With HSE06, we obtain for TlTaO4 [I41/a] a formation enthalpy of -1.88 eV/atom.
With r²SCAN+rVV10, we obtain for Au3CsSe2 [P-3m1] a V/N of 29.3 Å³/atom. Experiment gives it a volume of 29.64 Å³/atom (diffraction).
With r²SCAN+rVV10, we obtain for Mo3S8TlV [R-3m] a bulk modulus of 43 GPa.
With HSE06, we obtain for O4ThZr [C2/c] a formation enthalpy of -3.77 eV/atom.
With r2SCAN, we obtain for CoMnNi2 [I4/mmm] a computed bandgap energy of 0.00 eV.
Calculations on YBiThO6 [Imm2] with r2SCAN yield a formation enthalpy of -2.73 eV/atom.
Calculations on Rb2Sc2SnSe5 [P21/m] (gap: HSE06, wavelength: 589, thickness: 500) with r²SCAN+rVV10 with independent particles and HSE06's gap yield an ion-clamped dielectric constant within the independent-particle approximation (IPA) of 6.69.
With r²SCAN+rVV10, we obtain for AgCl4Cs2 [P4/mmm] a mass density of 3.30 g/cm3, a formation energy with respect to competing phases of 75 meV per atom and a cohesive energy of 3.03 eV/atom.
With r²SCAN+rVV10, we obtain for Au2NaO4Rb [Cmmm] a mass density of 6.86 g/cm3 and a cohesive energy of 3.48 eV/atom.
Calculations on AsCl3Sr3 [Pm-3m] (temperature: 300, doping: 20) with a constant relaxation time in r²SCAN with spin-orbit coupling yield a CRTA Seebeck coefficient α at an n-type carrier density of 10²⁰ cm⁻³ and 300 K of -145 μV K⁻¹ and a constant-relaxation-time thermoelectric power for 10²⁰ holes/cm³ at 300 K of 107 μV K⁻¹.
Calculations on EuIr3Si2 [Imma] with PBE yield a V/N of 16.6 Å³/atom.
Calculations on UO2Cl2 (uranyl chloride) [I4/mmm] with r2SCAN yield a mass density of 4.43 g/cm3, a formation energy with respect to competing phases of 75 meV per atom and a cohesive energy of 5.30 eV/atom. In experiments on UO2Cl2 (Pnma), the density is 5.43 g/cm³.
Calculations on Ba2CeF8 [I4/mmm] with r2SCAN yield a formation enthalpy of -4.10 eV/atom.
Calculations on Ca7Zr3Sb2O18 [P1] with HSE06 yield a computed bandgap energy of 5.22 eV.
Calculations on O8RbS2Sc [R-3] with an optimally tuned hybrid (PBE-based, with a spin-orbit correction) yield a computed optimally tuned hybrid-functional separation between the lowest direct gap and the fundamental gap of 0.10 eV.
Calculations on Be3CuNa2P3 [Cmcm] with r²SCAN+rVV10 yield a bulk modulus of 53 GPa.
Calculations on CuLiNb2S4 [Pmma] with r²SCAN+rVV10 yield a V/N of 15.4 Å³/atom.
With r2SCAN, we obtain for BBeLuRu3 [P-6m2] a formation enthalpy of -0.33 eV/atom.
Calculations on Cl5OP [Cm] with r²SCAN+D4 yield a V/N of 28.0 Å³/atom.
Calculations on NaCl-type erbium monosulfide with PBEsol yield a V/N of 19.5 Å³/atom. As measured, it has a volume of 20.15 Å³/atom (diffraction).
Calculations on CsSO3F (cesium fluorosulfate) [Ima2] with r²SCAN, on the structure from HSE06 yield a high-frequency dielectric constant calculated with r2SCAN of 2.10.
With r2SCAN, we obtain for Al8Ni4Zr [R-3m] a magnetization M of 0.00 Bohr magnetons per atom.
Calculations on Ag2GeIn2S6 [Cc] (gap: G0W0, wavelength: 589, thickness: 500) with r²SCAN+rVV10 with independent particles and G0W0's gap, where absorption reaches 1 per μm yield an E(α = 1 μm⁻¹) of 2.44 eV.
Calculations on Cs4S4Ti [P-43m] with PBE yield a magnetization M of 0.00 Bohr magnetons per atom.
With r²SCAN+U, we obtain for MnTcI2Br4 [C2] a mass density of 4.54 g/cm3 and a formation energy with respect to competing phases of 7 meV per atom.
Calculations on P3N5 (triphosphorus pentanitride) [Pbam] with r2SCAN yield a V/N of 9.1 Å³/atom. In experiments on P3N5 (Imm2), the volume is 9.25 Å³/atom (diffraction).
Calculations on AuO [C2/m] with HSE06 yield a computed bandgap energy of 0.73 eV.
Calculations on KCuAu4S3 [Ibam] with HSE06 yield a computed min. direct gap of 2.78 eV.
With r2SCAN, we obtain for Co10Ge5Mn4Ti [I4/m] a magnetization M of 1.10 Bohr magnetons per atom.
With PBEsol, we obtain for Mo2CrB2 [P4/mbm] a formation enthalpy of -0.50 eV/atom.
With r²SCAN+rVV10, we obtain for Ru2Ge [Pnma] a formation enthalpy of -0.10 eV/atom.
With r2SCAN, we obtain for KZrS2 [P-3m1] a mass density of 3.54 g/cm3, a formation energy with respect to competing phases of 40 meV per atom, a cohesive energy of 4.83 eV/atom and a total density of states (TDOS) at EF of 0.48 per eV per atom.